formula; symmetry; case; functional; average volume per atom [Å³/atom]; experiment
Ge1 O3 Zn2; #15; -; r2SCAN meta-GGA; 13.6; -
ReIrB2; P-6m2; no spin; r2SCAN meta-GGA; 10.6; -
As1 Sb1 Se4; #1; -; r²SCAN+rVV10; 27.4; -
ordered Ga0.6Al0.4N; #4; -; r2SCAN meta-GGA; 11.0; -
As1 F1 O4 V1; #19; -; r²SCAN+U+rVV10; 14.4; -
MnAlSi2; Cmmm; -; r2SCAN meta-GGA; 14.7; -
Mo2 O6 Si1; #4; -; r2SCAN meta-GGA; 11.5; -
In4 O27 W8; #35; -; B3LYP; 14.8; -
Rb4AgAu3; Im-3m; -; r2SCAN meta-GGA; 35.2; -
Co1 La2 N3; #71; -; r2SCAN meta-GGA; 14.8; -
Ag1 Li4 Ni1 O3; #123; -; r2SCAN meta-GGA; 10.3; -
C2O4N4S3; C2/c; -; HSE06+D3; 15.3; volume 15.61 Å³/atom (293 K, diffraction)
O5 Sb2 Sn2; #14; -; r²SCAN+rVV10; 15.2; -
Fe2V2O7; C2/c; -; r²SCAN+U; 13.6; -
ordered Be3As0.5P1.5; #164; -; r2SCAN meta-GGA; 13.9; -
Co2SiO4; I-42d; -; HSE06 hybrid DFT; 11.5; Co2SiO4 (Pnma): volume 10.56 Å³/atom (diffraction)
ordered Ga0.5Al1.5O3; #146; -; r2SCAN meta-GGA; 8.8; -
O7 Ti1 W2; #52; -; r²SCAN+U+rVV10; 11.2; -
ordered Ta0.6Nb0.4Ir3; #166; -; r2SCAN meta-GGA; 14.8; -
TiSi; P213; -; r2SCAN meta-GGA; 15.2; -
Bi1 Ga3 O6; #36; -; r²SCAN+rVV10; 12.8; -
SrFeAsO; P21/m; -; r2SCAN meta-GGA; 17.7; -
Bi2 Cu4 O1; #11; -; r²SCAN+rVV10; 16.8; -
Mn1 O4 V1; #8; -; r²SCAN+U; 10.6; -
Fe3 In4 Mn1 O12; #194; -; r²SCAN+U; 11.8; -
bismuth manganese trioxide; #9; -; HSE06+D3; 13.5; -
C1 Hf1 Zr2; #8; -; r2SCAN meta-GGA; 18.4; -
In2 S5 Si1; #5; no spin; r²SCAN+rVV10; 23.4; -
Ni2 S5 Y2; #36; -; r²SCAN+rVV10; 17.8; -
CoAlB; Cmcm; -; r2SCAN meta-GGA; 10.1; -
Cr4 Hf1; #129; -; r²SCAN+rVV10; 14.8; -
Ca1 Ru2 Se5; #11; -; r2SCAN meta-GGA; 21.5; -